DFT results

r2SCAN meta-GGA gives manganese nickel fluoride (MnNiF4) (P-4m2) a largest local spin magnetic moment μ_spin of 4.620 μ_B.
PW91 gives nickel zinc titanium oxide (NiZnTi2O6) (R3) a largest local spin magnetic moment μ_spin of 1.512 μ_B.
DFT (PBEsol) predicts that spinel MnRh2O4 (-1.2% biaxial strain in the (001) plane) has a largest local spin magnetic moment μ_spin of 4.148 μ_B, an energy relative to the unstrained structure of 2.223 meV/atom and an average of the two in-plane principal stresses (tension taken as positive) of -2.468 GPa.
r2SCAN meta-GGA gives potassium indium vanadium oxide (K2In2V2O7) (P1) a largest local spin magnetic moment μ_spin of 1.850 μ_B.
r2SCAN+rVV10 predicts that VFeP2S6 (C2) has a largest local spin magnetic moment μ_spin of 3.282 μ_B.
DFT (PBEsol) gives nickel tantalum oxide (NiTa2O6) (P-1) a largest local spin magnetic moment μ_spin of 1.512 μ_B. When NiTa2O6 (tri-rutile, P42/mnm) is measured, the ordered moment is 1.93 μB (for Ni, 2 K, neutron powder diffraction).
r2SCAN meta-GGA gives scacchite (MnCl2) (remark: not the ground state) a largest local spin magnetic moment μ_spin of 4.429 μ_B.
rSCAN gives MnGeS2 (Pmmm) a largest local spin magnetic moment μ_spin of 4.203 μ_B.
DFT-LDA gives iron zinc oxide (FeZnO2) (C2/m) (on the lattice of FeNiO2) a largest local spin magnetic moment μ_spin of 3.319 μ_B.
DFT (PBEsol) gives lithium magnesium cobalt oxide (LiMg2Co3O8) (R3m) a largest local spin magnetic moment μ_spin of 0.516 μ_B.
PBE+U predicts that sodium lithium manganese oxide (NaLiMn3O6) (C2) has a largest local spin magnetic moment μ_spin of 3.804 μ_B.
DFT (PBE) predicts that intermetallic La2OsCo3 (P63/mmc) has a largest local spin magnetic moment μ_spin of 0.000 μ_B.
PBE+U gives calcium vanadium oxide (Ca2V3O8) (C2/m) a largest local spin magnetic moment μ_spin of 1.040 μ_B.
DFT (PBE) predicts that calcium rhodium cobalt boride (Ca2Rh3Co2B4) (Fmmm) has a largest local spin magnetic moment μ_spin of 0.000 μ_B.
HSE06 hybrid DFT predicts that pyrophanite (MnTiO3) has a largest local spin magnetic moment μ_spin of 4.145 μ_B. In experiments on it, the ordered moment is 4.55 μB (powder, for Mn, 4.2 K, neutron diffraction).
revPBE gives nickel zirconium oxide (NiZrO3) (R3c) a largest local spin magnetic moment μ_spin of 1.470 μ_B.
DFT (PBEsol) predicts that BaNi2N2O8 (R-3) has a largest local spin magnetic moment μ_spin of 1.451 μ_B.
HSE06 hybrid DFT predicts that α-Fe2O3 (R-3c) (spins ferromagnetic) has a largest local spin magnetic moment μ_spin of 4.263 μ_B. Measurements on Fe2O3 (α, corundum, R-3c) find an ordered moment of 5 μB (for Fe, approximate, neutron diffraction).
DFT (PBE) gives dysprosium gallium oxide (DyGaO3) (R3c) a largest local spin magnetic moment μ_spin of 4.833 μ_B.
r2SCAN meta-GGA gives ruthenium cobalt oxide (RuCo5O8) (Cm) a largest local spin magnetic moment μ_spin of 2.630 μ_B.
PBE+U predicts that MnSeO4 (Cmcm) (spins alternating (001) planes) has a largest local spin magnetic moment μ_spin of 4.082 μ_B. Measurements on MnSeO4 (α, NiSO4 type, Cmcm) find an ordered moment of 4.76 μB (for Mn, 5 K, neutron diffraction).
DFT (PBE) gives titanium vanadium oxide (Ti3VO8) (Cm) a largest local spin magnetic moment μ_spin of 0.701 μ_B.
DFT (PBEsol) predicts that barium europium tin oxide (BaEuSn2O6) (P4/mmm) has a largest local spin magnetic moment μ_spin of 6.552 μ_B.
DFT (PBE) predicts that lead iron tin oxide (PbFe2SnO6) (R3) (+2.25% shear strain between [1-100] and [11-20]) has a largest local spin magnetic moment μ_spin of 3.748 μ_B, an energy relative to the unstrained structure of 1.134 meV/atom and a shear stress τ of 1.307 GPa.